Calculated properties

1. tetragonal ZrNi5Al2 [I4/mmm, tetragonal]: r2SCAN modulus of elasticity in shear 81.4 GPa, elastic modulus (E) 212 GPa, lateral contraction ratio ν 0.30, D_calc 7.39 g/cm3, bulk modulus (K) 180 GPa, universal anisotropy index A^U 0.97
2. rhombohedral BiInF6 [R-3, rhombohedral]: r2SCAN modulus of elasticity in shear 13.4 GPa, elastic modulus (E) 28.4 GPa, lateral contraction ratio ν 0.06, D_calc 5.37 g/cm3, bulk modulus (K) 6.2 GPa, universal anisotropy index A^U 8.9
3. hexagonal CaNi3Si2 [P6/mmm, hexagonal]: r2SCAN modulus of elasticity in shear 77.3 GPa, elastic modulus (E) 196 GPa, lateral contraction ratio ν 0.27, D_calc 5.46 g/cm3, bulk modulus (K) 137 GPa, universal anisotropy index A^U 0.29
4. monoclinic NiSc6Se5 [C2/m, monoclinic]: r2SCAN modulus of elasticity in shear 50.8 GPa, elastic modulus (E) 123 GPa, lateral contraction ratio ν 0.21, D_calc 4.90 g/cm3, bulk modulus (K) 71.9 GPa, universal anisotropy index A^U 0.09
5. trigonal Ba3Fe2SnO9 [P-3m1, trigonal]: r2SCAN+U modulus of elasticity in shear 90.5 GPa, elastic modulus (E) 224 GPa, lateral contraction ratio ν 0.24, D_calc 6.69 g/cm3, bulk modulus (K) 144 GPa, universal anisotropy index A^U 0.19
6. Ti6O11(OH)2 [C2/m]: r2SCAN modulus of elasticity in shear 39.8 GPa, elastic modulus (E) 105 GPa, lateral contraction ratio ν 0.31, D_calc 3.25 g/cm3, bulk modulus (K) 77.7 GPa, universal anisotropy index A^U 3.1
7. orthorhombic La2NiGaSi2 [Imm2, orthorhombic]: r2SCAN modulus of elasticity in shear 50.2 GPa, elastic modulus (E) 127 GPa, lateral contraction ratio ν 0.26, D_calc 5.94 g/cm3, bulk modulus (K) 89.1 GPa, universal anisotropy index A^U 0.21
8. trigonal Cs2LiGaF6 [P-3m1, trigonal]: r2SCAN modulus of elasticity in shear 13.0 GPa, elastic modulus (E) 33.9 GPa, lateral contraction ratio ν 0.31, D_calc 4.47 g/cm3, bulk modulus (K) 28.7 GPa, universal anisotropy index A^U 1.9
9. SnSiF6 [Fm-3m]: r2SCAN modulus of elasticity in shear 15.2 GPa, elastic modulus (E) 42.1 GPa, lateral contraction ratio ν 0.38, D_calc 3.16 g/cm3, bulk modulus (K) 60.9 GPa, universal anisotropy index A^U 14
10. tetragonal Ni5GeP [P4/mmm, tetragonal]: r2SCAN modulus of elasticity in shear 79.7 GPa, elastic modulus (E) 212 GPa, lateral contraction ratio ν 0.33, D_calc 8.36 g/cm3, bulk modulus (K) 211 GPa, universal anisotropy index A^U 0.15
11. Ir2AgB2 [I4/mmm]: r2SCAN modulus of elasticity in shear 97.1 GPa, elastic modulus (E) 250 GPa, lateral contraction ratio ν 0.29, D_calc 14.1 g/cm3, bulk modulus (K) 197 GPa, universal anisotropy index A^U 0.29
12. tetragonal CaLaPd5As2 [P4/mmm, tetragonal]: r2SCAN modulus of elasticity in shear 33.9 GPa, elastic modulus (E) 91.9 GPa, lateral contraction ratio ν 0.36, D_calc 8.59 g/cm3, bulk modulus (K) 106 GPa, universal anisotropy index A^U 0.61
13. trigonal NiAs2O6 [P-31m, trigonal]: r2SCAN+U modulus of elasticity in shear 96.2 GPa, elastic modulus (E) 244 GPa, lateral contraction ratio ν 0.27, D_calc 5.76 g/cm3, bulk modulus (K) 164 GPa, universal anisotropy index A^U 0.60
14. LaCrRuO6 [P-1]: r2SCAN+U modulus of elasticity in shear 51.0 GPa, elastic modulus (E) 137 GPa, lateral contraction ratio ν 0.35, D_calc 5.53 g/cm3, bulk modulus (K) 146 GPa, universal anisotropy index A^U 1.2
15. tetragonal Cs2(N3)I [P4/mbm, tetragonal]: r2SCAN+rVV10 modulus of elasticity in shear 9.4 GPa, elastic modulus (E) 23.9 GPa, lateral contraction ratio ν 0.27, D_calc 4.12 g/cm3, bulk modulus (K) 17.4 GPa, universal anisotropy index A^U 0.06
16. orthorhombic CaIn5 [Cmmm, orthorhombic]: r2SCAN modulus of elasticity in shear 11.8 GPa, elastic modulus (E) 32.4 GPa, lateral contraction ratio ν 0.37, D_calc 6.52 g/cm3, bulk modulus (K) 41.8 GPa, universal anisotropy index A^U 2.0
17. orthorhombic Zr6NbZn [Fmmm, orthorhombic]: r2SCAN modulus of elasticity in shear 29.9 GPa, elastic modulus (E) 81.6 GPa, lateral contraction ratio ν 0.36, D_calc 6.88 g/cm3, bulk modulus (K) 99.8 GPa, universal anisotropy index A^U 2.6
18. Sc2In3Al [Cmmm]: r2SCAN modulus of elasticity in shear 46.5 GPa, elastic modulus (E) 115 GPa, lateral contraction ratio ν 0.24, D_calc 5.98 g/cm3, bulk modulus (K) 72.4 GPa, universal anisotropy index A^U 0.11
19. TaRu3Ge2 [P4/mmm]: r2SCAN modulus of elasticity in shear 78.9 GPa, elastic modulus (E) 214 GPa, lateral contraction ratio ν 0.35, D_calc 12.2 g/cm3, bulk modulus (K) 244 GPa, universal anisotropy index A^U 0.20
20. tetragonal La4SnBi2Te [I-4m2, tetragonal]: r2SCAN+rVV10 modulus of elasticity in shear 29.9 GPa, elastic modulus (E) 75.6 GPa, lateral contraction ratio ν 0.26, D_calc 7.13 g/cm3, bulk modulus (K) 53.5 GPa, universal anisotropy index A^U 1.9
21. tetragonal CrFe2Ni [I4/mmm, tetragonal]: r2SCAN modulus of elasticity in shear 90.9 GPa, elastic modulus (E) 228 GPa, lateral contraction ratio ν 0.26, D_calc 7.86 g/cm3, bulk modulus (K) 155 GPa, universal anisotropy index A^U 1.9
22. monoclinic CaLa2HfAs4 [P2/m, monoclinic]: r2SCAN+rVV10 modulus of elasticity in shear 48.2 GPa, elastic modulus (E) 120 GPa, lateral contraction ratio ν 0.24, D_calc 6.44 g/cm3, bulk modulus (K) 77.5 GPa, universal anisotropy index A^U 0.78
23. Sc2ZnSe [Cmcm]: r2SCAN modulus of elasticity in shear 48.5 GPa, elastic modulus (E) 122 GPa, lateral contraction ratio ν 0.26, D_calc 4.90 g/cm3, bulk modulus (K) 83.5 GPa, universal anisotropy index A^U 1.2
24. tetragonal ordered Mg3In0.8Al0.2 [P4/mmm, tetragonal]: r2SCAN modulus of elasticity in shear 23.9 GPa, elastic modulus (E) 61.0 GPa, lateral contraction ratio ν 0.28, D_calc 3.23 g/cm3, bulk modulus (K) 45.5 GPa, universal anisotropy index A^U 0.06
25. monoclinic FePdAs [P2_1/m, monoclinic]: r2SCAN modulus of elasticity in shear 32.3 GPa, elastic modulus (E) 89.4 GPa, lateral contraction ratio ν 0.38, D_calc 8.97 g/cm3, bulk modulus (K) 127 GPa, universal anisotropy index A^U 0.96
26. YTiSbO6 [P312]: r2SCAN modulus of elasticity in shear 75.0 GPa, elastic modulus (E) 195 GPa, lateral contraction ratio ν 0.30, D_calc 5.23 g/cm3, bulk modulus (K) 155 GPa, universal anisotropy index A^U 0.58
27. monoclinic La3Au4In7 [C2/m, monoclinic]: r2SCAN modulus of elasticity in shear 35.1 GPa, elastic modulus (E) 91.6 GPa, lateral contraction ratio ν 0.30, D_calc 9.78 g/cm3, bulk modulus (K) 77.7 GPa, universal anisotropy index A^U 0.31
28. orthorhombic ordered Ba0.5Ca0.5O [Pnma, orthorhombic]: r2SCAN modulus of elasticity in shear 38.8 GPa, elastic modulus (E) 101 GPa, lateral contraction ratio ν 0.30, D_calc 4.94 g/cm3, bulk modulus (K) 83.3 GPa, universal anisotropy index A^U 0.49
29. hexagonal ordered Hf0.5Zr0.5Pd2Ga [P-6m2, hexagonal]: r2SCAN modulus of elasticity in shear 53.8 GPa, elastic modulus (E) 146 GPa, lateral contraction ratio ν 0.35, D_calc 10.2 g/cm3, bulk modulus (K) 164 GPa, universal anisotropy index A^U 0.30
30. SrCaZnSbAs [Cmc21]: r2SCAN+rVV10 modulus of elasticity in shear 26.5 GPa, elastic modulus (E) 66.8 GPa, lateral contraction ratio ν 0.26, D_calc 4.70 g/cm3, bulk modulus (K) 45.6 GPa, universal anisotropy index A^U 0.44
31. orthorhombic Cs2Hg3Se4 [Ibam, orthorhombic]: r2SCAN+rVV10 modulus of elasticity in shear 11.2 GPa, elastic modulus (E) 29.3 GPa, lateral contraction ratio ν 0.30, D_calc 6.81 g/cm3, bulk modulus (K) 24.8 GPa, universal anisotropy index A^U 0.28; vs lab value: density = 6.83 g/cm³ (orthorhombic, X-ray density)
32. monoclinic PbCrO4 [P2_1/c, monoclinic]: r2SCAN modulus of elasticity in shear 21.6 GPa, elastic modulus (E) 56.4 GPa, lateral contraction ratio ν 0.30, D_calc 6.09 g/cm3, bulk modulus (K) 47.4 GPa, universal anisotropy index A^U 1.1; vs lab value: density = 6.12 g/cm³ (crocoite, artificial), bulk modulus = 57 GPa (powder, 295 K, X-ray diffraction in a diamond cell)